According to PET-MAD-S 1.6 (machine-learned potential), KCd4La [F-43m] has a bulk modulus of 40 GPa.

According to RPBE, a 2D form of MoTe2 has an electron affinity of 3.77 eV.

According to PW91, Ni3PdGe4 [Pm] (+4.5% shear strain between [001] and [010]) has a calculated band gap of 0.00 eV.

At the GGA-PBEsol level, SnGe2O6 [C2/c] (-0.5% biaxial strain in the (001) plane) shows a lowest optical phonon at the zone centre (negative if imaginary) of 57.76 cm⁻¹.

According to GGA-PBE, RhAuBi4 [I422] has a volume of 25.9 Å³ per atom.

At the PET-MAD-S 1.6 (machine-learned potential) level, ordered CdS0.8Se0.2 [R3m] shows a formation energy of -0.81 eV per atom.

At the GGA-PBE level, ordered Sn0.25Ge0.25Si0.5O2 [P2/m] shows a hole mass (harmonic mean over directions) of 1.375 m_e.

According to GGA-PBE, Cr3Ge [Pm-3m] has a volume of 12.3 Å³ per atom.

At the GGA-PBEsol level, cubic double perovskite Pb2ScNbO6 shows a formation energy of -2.34 eV per atom.

According to MACE-MPA-0 (machine-learned potential), NiPt [Pm-3m] (at 1.5 GPa) has a volume of 13.4 Å³ per atom.

According to GGA-PBEsol, Fe3Se4 [C2/m] has a shortest distance from Se to its first shell of neighbours of 2.331 Å and a longest distance from Se to its first shell of neighbours of 2.518 Å.

According to MACE-MPA-0+D3(BJ) (machine-learned potential), BaTiO2S [Pmm2] (-2.4% biaxial strain in the (010) plane) (remark: without LO-TO splitting) has a highest zone-center phonon frequency of 701 cm⁻¹.

According to MACE-MPA-0 (machine-learned potential), ordered Ta0.25Nb0.75N [P-6m2] has a volume of 10.9 Å³ per atom.

At the r²SCAN level, Ag2HgTiO4 [P-3m1] (remark: doubtful: it includes the strain energy of another functional's geometry) shows a formation energy of -1.07 eV per atom.

According to GGA-PBE, TiNiAl2 [Fm-3m] has a density of 4.692 g/cm³, a mean distance to the nearest neighbour of 2.642 Å, a lattice constant a of 6.102 Å and a mean distance from the Ti site to its 8 nearest neighbours of 2.642 Å.

According to DFT-LDA, ordered Ta0.5Nb0.5C [P-6m2] has a density of states within about 0.2 eV of the Fermi level of 0.789 states/eV per atom, a mean Fermi velocity of 3.482 10⁵ m/s, a shear modulus (Hill average) of 129.5 GPa, a Young's modulus (Hill average) of 341.1 GPa, an elastic constant C11 of 524.0 GPa and an elastic constant C12 of 193.5 GPa.

According to r²SCAN, alpha-Ge has a volume of 22.9 Å³ per atom. Experiment gives it a volume of 22.64 Å³/atom (298 K, diffraction).

According to DFT-LDA, YScAl2N4 [Pmm2] (-3% uniaxial strain along [100]) has a mean electron effective mass of 0.32 electron masses.

According to DFT-LDA, Au3Sn [P-6m2] (at 10 GPa) has a lattice constant a of 2.938 Å, a lattice constant c of 9.298 Å, a density of 16.95 g/cm³, a mean distance to the nearest neighbour of 2.851 Å, a shortest distance from Sn to its first shell of neighbours of 2.931 Å and a longest distance from Sn to its first shell of neighbours of 2.938 Å.

According to WC, Sr2ScNbO6 [I4/mmm] (remark: doubtful: it includes the strain energy of another functional's geometry) has an energy relative to the Amm2 order of -39.74 meV/atom.

At the GGA-PBE level, ordered Na0.5Li0.5TaO3 [R3] shows a lowest optical phonon at the zone centre (negative if imaginary) of 121.1 cm⁻¹, a mean electronic relative permittivity of 4.976, a long-wavelength refractive index (mean over directions) of 2.231 and a birefringence (extraordinary less ordinary index) of -0.005.

According to PET-MAD-S 1.6 (machine-learned potential), ordered Sn0.4Ge0.2Si0.4 [R3m] has a formation energy of 0.13 eV per atom.

At the MACE-MPA-0 (machine-learned potential) level, InAlO3 [R32] (+1.6% biaxial strain in the (11-20) plane) shows an energy relative to the unstrained cell of 5.008 meV/atom and a mean in-plane stress, positive in tension of 4.577 GPa.

At the PET-OMat-S (machine-learned potential) level, HfZr3CN3 [R3m] shows a formation energy of -1.62 eV per atom.

According to SevenNet-l3i5 (machine-learned potential), Zr2Si2SO7 [Cm] has a formation energy of -2.70 eV per atom.

According to rev-vdW-DF2, H [Cmmm] (remark: doubtful) has a calculated band gap of 8.19 eV. When H2 (solid, P63/mmc) is measured, the optical gap is 10.9 eV (electronic excitation threshold at zero pressure).

According to GGA-PBEsol, NiCr2O4 [Fd-3m] (+4.5% biaxial strain in the (001) plane) has a volume of 10.2 Å³ per atom. Experiment gives unstrained NiCr2O4 (Fd-3m) a volume of 10.24 Å³/atom (302 K, diffraction).

According to GGA-PBE, 6H-SiC (+1% uniaxial strain along [11-20], other dimensions held) has a hole mass (harmonic mean over directions) of 0.621 m_e, an energy relative to the unstrained cell of 1.541 meV/atom and a uniaxial stress, positive in tension of 4.731 GPa. Experimentally, SiC (6H, P63mc) has a hole mass of 1 m_e (p-type, Hall measurements).

According to SevenNet-l3i5+D3(BJ) (machine-learned potential), Na2PbO2 [P212121] has a formation energy of -1.34 eV per atom.

According to r²SCAN, ordered In0.5Al0.5P0.5Sb0.5 [P3m1] (-3% biaxial strain in the (11-20) plane) (remark: doubtful: so small a gap may close between the k-points) has a calculated band gap of 0.03 eV.

At the revPBE level, VPd3Ni2SiGe2 [Pm] (-2.4% biaxial strain in the (001) plane) shows a density of states within about 0.2 eV of the Fermi level of 0.602 states/eV per atom, a spin polarisation near the Fermi level of -11.99 % and a largest spin moment on one atom of 1.236 μB.

At the r2SCAN+D3(BJ) level, Sn2PbSi [R3m] (+2% uniaxial strain along [0001], other dimensions held) shows a calculated band gap of 0.00 eV.